{"formula": "terbium nickel germanide (TbNiGe)", "sg": "Pnma", "xc": "DFT-r2SCAN", "degree of elongation of the equilibrium particle shape": 1.2, "flatness of the Wulff construction": 1.11, "percentage area of the main crystallographic form in the equilibrium habit [%]": 42, "area-weighted mean surface energy from the Wulff construction [J/m^2]": 1.32, "formation energy at a particle size of 5 nm [eV/atom]": -0.648, "particle sphericity from the Wulff construction": 0.92}
{"formula": "zinc tin bismuth arsenide (ZnSnBiAs)", "sg": "R3m", "case": "(01-15) surface plane", "xc": "r²SCAN+rVV10", "surface energy γ [J/m^2]": 0.5}
{"formula": "rhodonite (CaMn4Si5O15)", "xc": "r²SCAN+U", "formation enthalpy [eV/atom]": -2.8}
{"formula": "CsCl-type TmIr", "case": "(110) surface plane", "xc": "the study of adsorption in the RPA (on RPBE's orbitals and structures)", "energy of on-top CO relative to the most favourable alternative site in the random-phase approximation [eV]": -0.20}
{"formula": "intermetallic Zr2ZnGa2", "sg": "P4/mbm", "case": "(100) surface plane", "xc": "DFT-r2SCAN", "surface energy γ [J/m^2]": 1.6}
{"formula": "Ag2In2SeS3", "sg": "C2", "xc": "DD-RSH-CAM with spin-orbit coupling", "calculated excess of the smallest direct bandgap over the fundamental bandgap at the DD-RSH-CAM level [eV]": 0.00}
{"formula": "Mg2NF", "sg": "I41/amd", "xc": "DFT-r2SCAN", "formation enthalpy [eV/atom]": -2.0}
{"formula": "Y2CrSbO7", "sg": "Imma", "xc": "r²SCAN+U", "remark": "the magnetic order is undecided", "magnetic moment [Bohr magnetons per atom]": 0.3, "experimental value": "Y2CrSbO7 (pyrochlore, Cr/Sb disordered, Fd-3m): saturation moment per atom = 0.2355 μB (powder, in a saturating field, SQUID magnetometry)"}
{"formula": "scandium gallium oxide (Sc6Ga2O)", "sg": "P-3m1", "xc": "r²SCAN+rVV10", "average volume per atom [Å^3/atom]": 18}
{"formula": "perovskite SrIrO3", "case": "(210) surface plane", "xc": "DFT-r2SCAN", "electron work function [eV]": 4.6, "experimental value": "SrIrO3 (orthorhombic perovskite, Pnma): work function = 5.3 eV (film, XPS secondary electron cut-off)"}
{"formula": "Pd3CdPbS2", "sg": "R-3m", "case": "(0001) surface", "xc": "DFT-r2SCAN", "surface energy γ [J/m^2]": 0.4}
{"formula": "magnesium cadmium selenide (MgCd2Se3)", "sg": "Imm2", "xc": "r²SCAN+rVV10", "remark": "no self-trapped carrier was found", "self-trapped hole (STH) binding energy [eV]": 0.00}
{"formula": "iron nickel boride (Fe2NiB)", "sg": "I-4", "xc": "DFT-r2SCAN", "formation enthalpy [eV/atom]": -0.2}
{"formula": "CeZrIn6", "sg": "P4/mmm", "xc": "r²SCAN+rVV10", "formation enthalpy [eV/atom]": -0.4}
{"formula": "copper ruthenium oxide (Cu3Ru4O12)", "sg": "Im-3", "xc": "DFT-r2SCAN", "average volume per atom [Å^3/atom]": 10}
{"formula": "yttrium zirconium oxide (Y2ZrO5)", "sg": "Cmc21", "xc": "DFT-HSE06", "calculated E_g [eV]": 6.2}
{"formula": "InBi", "sg": "P4/nmm", "xc": "RPBE", "remark": "on (001)", "electrochemical double layer capacitance per unit area at the RPBE level [μF/cm²]": 18.5, "DFT-RPBE potential of zero charge (pzc) [V]": -0.59}
{"formula": "strontium magnesium silicide (SrMgSi)", "sg": "Pnma", "xc": "DFT-r2SCAN", "calculated density [g/cc]": 3.07, "energy above the convex hull of competing phases [meV/atom]": 13, "atomisation energy per atom [eV/atom]": 3.19}
{"formula": "lutetium gold oxide (LuAuO2)", "sg": "R-3m", "xc": "DFT-r2SCAN", "shear modulus [GPa]": 32, "Young's modulus of elasticity [GPa]": 89}
{"formula": "intermetallic BaAl5", "sg": "P6/mmm", "case": "(11-21) surface plane", "xc": "r²SCAN+rVV10", "electron work function [eV]": 3.6}
{"formula": "bismuth nickel oxide (BiNiO4)", "sg": "I41md", "case": "(100) surface plane", "xc": "r²SCAN+U", "ΔE_ads(CO) at a metal/metalloid cation site [eV]": -0.35}
{"formula": "MgCl2·H2O", "sg": "Pnma", "xc": "a hybrid's calculation of manganese's light (HSE06 ΔSCF on r²SCAN+U's structure, scaled to measurement)", "E_em(Mn²⁺) [eV]": 1.816}
{"formula": "Cu2Ga2TeSe3", "sg": "C2", "xc": "r²SCAN+rVV10", "calculated E_g [eV]": 0.6}
{"formula": "CuGe2P3", "sg": "Cc", "xc": "DFT-r2SCAN", "calculated density [g/cc]": 4.37, "energy above the convex hull of competing phases [meV/atom]": -37, "atomisation energy per atom [eV/atom]": 3.78, "experimental value": "CuGe2P3 (phase not stated): density = 4.318 g/cm³"}
{"formula": "monoclinic zinc molybdate", "case": "(010) surface plane", "xc": "DFT-r2SCAN", "surface energy γ [J/m^2]": 0.4}
{"formula": "intermetallic HfZrTc2", "sg": "Fm-3m", "case": "(110) surface plane", "xc": "r²SCAN+rVV10", "surface energy γ [J/m^2]": 2.7}
{"formula": "Rb2ZrV2O8", "sg": "P-3", "xc": "r²SCAN+U", "calculated density [g/cc]": 3.29, "energy above the convex hull of competing phases [meV/atom]": 11}
{"formula": "samarium stannate (Sm2Sn2O7)", "sg": "P21/c", "xc": "DFT-r2SCAN", "formation enthalpy [eV/atom]": -2.6, "experimental value": "Sm2Sn2O7 (Fd-3m): formation enthalpy = -3059 kJ/mol (drop solution calorimetry with the oxides' enthalpies)"}
{"formula": "Ca16HfGe15N32", "sg": "I-4", "xc": "r²SCANh", "magnetic moment [Bohr magnetons per atom]": 0.0}
{"formula": "AsTeSe", "sg": "C2/m", "xc": "DFT-HSE06", "calculated E_g^dir [eV]": 1.01, "bandgap calculated with spin–orbit coupling (SOC) [eV]": 0.72}
{"formula": "La2Cu2Al", "sg": "Immm", "case": "(001) surface", "xc": "r²SCAN+rVV10", "surface energy γ [J/m^2]": 1.1}
{"formula": "intermetallic SrCu9Sn4", "sg": "I4/mcm", "case": "(110) surface plane", "xc": "DFT-r2SCAN", "electron work function [eV]": 3.4}